Computed values

crystal; space group; system; functional; result; observed
Ge3 V1; No. 223; hafnium-for-vanadium substitution, 25% Hf doping; SCAN; "density of states N(E) averaged over approximately E_F ± 0.4 eV 0.516 states/eV per atom; spin polarization near E_F -2.18 %; total spin moment per cell 7.012 μB; highest spin moment of any atom 2.043 μB"; -
Hf1 S4 Zr1; -; nanosheet; HSE06; ionization energy 7.02 eV; -
S1 Sb4 Se1 Te4; No. 12; nanosheet, 2-layer slab; PBE+D3(BJ); cleavage energy E_cl 0.45 J m-2; -
P4 Ta1; No. 15; -; MACE-MPA-0 (machine-learned potential); cell volume per atom 17.1 Å3/atom; -
Ba1 Si2; No. 70; -; PBEsol; theoretical bandgap 0.00 eV; Ba1 Si2 (orthorhombic Ba1 Si2 type, Pnma): band gap = 1.3 eV (300 K, indirect)
S1 Se1 Zr1; No. 12; nanosheet, 2-layer slab; PBE; theoretical bandgap 0.56 eV; bulk S1 Se1 Zr1 (alloy, P-3m1): band gap = 1.32 eV (optical absorption)
Si1 Ti1; -; slab cut parallel to the (100) plane, ~7 Å thick; PBEsol; work function Φ 3.96 eV; -
B1 P1 Ta2; -; slab cut parallel to the (11-20) plane, thickness: approx. 8 Å, indexing: ordered cell, substitution: Ga for outermost B; PBEsol; theoretical bandgap 0.00 eV; -